Calculated properties

Within r2SCAN, 2H-barium nickel trioxide is found to have a lattice constant a of 5.649 Å, a lattice constant c of 4.779 Å, a density of 6.135 g/cm³, a mean distance to the nearest neighbour of 2.060 Å, a shortest distance from Ba to its first shell of neighbours of 2.831 Å and a longest distance from Ba to its first shell of neighbours of 3.007 Å. Experimentally, it has a = 5.635, c = 4.804 Å (hexagonal, powder X-ray diffraction).

Within HSE06+D3, Mg2Al2S3Te2 in No. 164 is found to have a lattice constant a of 3.928 Å, a lattice constant c of 16.12 Å, a density of 3.499 g/cm³ and a mean distance to the nearest neighbour of 2.418 Å.

As2Se3 in P-3m1 (at 1 GPa) was studied in HSE06+D3, where its lattice constant a equals 3.718 Å, its lattice constant c equals 9.407 Å, its density equals 5.701 g/cm³, its mean distance to the nearest neighbour equals 2.623 Å, its shortest distance from Se to its first shell of neighbours equals 2.589 Å and its longest distance from Se to its first shell of neighbours equals 2.761 Å. Experiment gives As2Se3 (monoclinic, P21/c) at ambient pressure a density of 4.85 g/cm³ (single crystal, 293 K).

Within r2SCAN, WCoPtNi in P-1 is found to have a lattice constant a of 3.887 Å, a lattice constant b of 3.526 Å, a lattice constant c of 3.731 Å, a density of 16.12 g/cm³, a mean distance to the nearest neighbour of 2.567 Å and a mean distance from W to its 12 nearest neighbours of 2.628 Å.

Within r2SCAN, Nb5Ag in No. 65 (uniaxial strain ε = -3% along [100]) is found to have a lattice constant a of 4.547 Å, a lattice constant b of 13.65 Å, a lattice constant c of 3.418 Å, a density of 8.961 g/cm³, a mean distance to the nearest neighbour of 2.817 Å and a shortest distance from Nb to its first shell of neighbours of 2.794 Å.

Within HSE06, Zn6S3Se2Te in No. 156 (-0.75% equibiaxial strain in (0001)) is found to have a lattice constant a of 3.954 Å, a lattice constant c of 19.69 Å, a density of 4.820 g/cm³, a mean distance to the nearest neighbour of 2.400 Å, a shortest distance from Zn to its first shell of neighbours of 2.351 Å and a longest distance from Zn to its first shell of neighbours of 2.654 Å.

AgS in No. 12 was studied in r2SCAN, where its lattice constant a equals 7.117 Å, its lattice constant b equals 3.613 Å, its lattice constant c equals 6.609 Å, its density equals 5.957 g/cm³, its mean distance to the nearest neighbour equals 2.447 Å and its mean distance from S to its 3 nearest neighbours equals 2.448 Å.

lanthanum indium oxide in No. 194 (at 8 gigapascals) was studied in r2SCAN, where its lattice constant a equals 3.776 Å, its lattice constant c equals 12.09 Å, its density equals 6.710 g/cm³, its mean distance to the nearest neighbour equals 2.141 Å, its shortest distance from In to its first shell of neighbours equals 2.046 Å and its longest distance from In to its first shell of neighbours equals 2.180 Å.

perovskite potassium trifluoromagnesate was studied in r2SCAN, where its lattice constant a equals 3.981 Å, its density equals 3.169 g/cm³, its mean distance to the nearest neighbour equals 2.155 Å and its mean distance from Mg to its 6 nearest neighbours equals 1.990 Å. Measurements on it find a = 3.97 Å (cubic perovskite) and a density of 3.188 g/cm³ (cubic perovskite, 293 K, X-ray density).

Cs2RbKF4 in No. 10 was studied in r2SCAN, where its lattice constant a equals 7.029 Å, its lattice constant b equals 4.058 Å, its lattice constant c equals 7.059 Å, its density equals 4.076 g/cm³, its mean distance to the nearest neighbour equals 2.815 Å and its β of the conventional cell equals 109.3 °.

Within HSE06, Rb3MoO3F3 in R3 is found to have a lattice constant a of 6.503 Å, a lattice constant c of 15.91 Å, a density of 3.910 g/cm³ and a mean distance to the nearest neighbour of 2.173 Å.

Within r2SCAN, ScZrRu2 in No. 139 is found to have a lattice constant a of 4.561 Å, a lattice constant c of 6.442 Å, a density of 8.385 g/cm³, a mean distance to the nearest neighbour of 2.792 Å and a mean distance from Zr to its 8 nearest neighbours of 2.792 Å.

Within HSE06+D3, hydrogen bromide phase III (at 1 gigapascals) is found to have a lattice constant a of 6.138 Å, a lattice constant b of 5.152 Å, a lattice constant c of 5.382 Å, a density of 3.157 g/cm³, a mean distance to the nearest neighbour of 1.443 Å and a shortest distance from H to its first shell of neighbours of 1.443 Å. In experiments on HBr (Cmc21), a = 6.12, b = 5.44, c = 5.614 Å (diffraction, on the paper's own axes). In experiments on HBr (cubic, Fm-3m) at ambient pressure, the density is 2.78 g/cm³ (100 K).

Within r2SCAN, TaNi6Sn in No. 123 is found to have a lattice constant a of 3.665 Å, a lattice constant c of 7.313 Å, a density of 11.02 g/cm³, a mean distance to the nearest neighbour of 2.555 Å, a shortest distance from Sn to its first shell of neighbours of 2.592 Å and a longest distance from Sn to its first shell of neighbours of 2.636 Å.

CuZr2Sb3 in No. 115 was studied in r2SCAN, where its lattice constant a equals 3.926 Å, its lattice constant c equals 8.632 Å, its density equals 7.628 g/cm³ and its mean distance to the nearest neighbour equals 2.889 Å. Measurements on it find a = 3.94, c = 8.697 Å (diffraction).

Within r2SCAN, Ta6C5 in C2/m is found to have a lattice constant a of 5.445 Å, a lattice constant b of 9.443 Å, a lattice constant c of 5.440 Å, a density of 14.45 g/cm³, a mean distance to the nearest neighbour of 2.154 Å and a β of the conventional cell of 109.7 °.

Within r2SCAN, YPd3Ga4 in No. 123 (remark: doubtful: the k-mesh, or the interpolation on it, may be too coarse) is found to have a lattice constant a of 4.098 Å and a lattice constant c of 8.621 Å.

FeNiZn2 in P4/mmm was studied in r2SCAN, where its lattice constant a equals 2.615 Å, its lattice constant c equals 7.089 Å, its density equals 8.404 g/cm³ and its mean distance to the nearest neighbour equals 2.524 Å.

MgTaN2 in No. 141 was studied in r2SCAN, where its lattice constant a equals 4.288 Å, its lattice constant c equals 8.842 Å, its density equals 9.530 g/cm³ and its mean distance to the nearest neighbour equals 2.144 Å.

BaLaPd2P2 in No. 12 was studied in r2SCAN, where its lattice constant a equals 7.364 Å, its lattice constant b equals 4.242 Å, its lattice constant c equals 8.741 Å, its density equals 6.702 g/cm³, its mean distance to the nearest neighbour equals 2.722 Å and its mean distance from La to its 12 nearest neighbours equals 3.175 Å.

Ge9Si5 in No. 160 was studied in r2SCAN, where its lattice constant a equals 3.948 Å, its lattice constant c equals 67.66 Å, its density equals 4.332 g/cm³ and its mean distance to the nearest neighbour equals 2.404 Å.

Within r2SCAN, Cd3SeTe2 in No. 119 is found to have a lattice constant a of 4.546 Å, a lattice constant c of 19.17 Å, a density of 5.628 g/cm³, a mean distance to the nearest neighbour of 2.758 Å and a mean distance from Cd to its 4 nearest neighbours of 2.780 Å.

chalcopyrite zinc germanium diarsenide was studied in HSE06, where its lattice constant a equals 5.700 Å, its lattice constant c equals 11.22 Å, its density equals 5.246 g/cm³ and its mean distance to the nearest neighbour equals 2.449 Å. When it is measured, a = 5.672, c = 11.153 Å (chalcopyrite, 298 K) and the density is 5.26 g/cm³ (298 K, pycnometry).

h-boron nitride in No. 194 was studied in r2SCAN+rVV10, where its lattice constant a equals 2.501 Å, its density equals 2.332 g/cm³, its mean distance to the nearest neighbour equals 1.444 Å, its shortest distance from N to its first shell of neighbours equals 1.444 Å and its longest distance from N to its first shell of neighbours equals 1.444 Å. In the lab, it shows a = 2.51, c = 6.7 Å (hexagonal (B12)) and a density of 2.27 g/cm³ (hexagonal, theoretical density).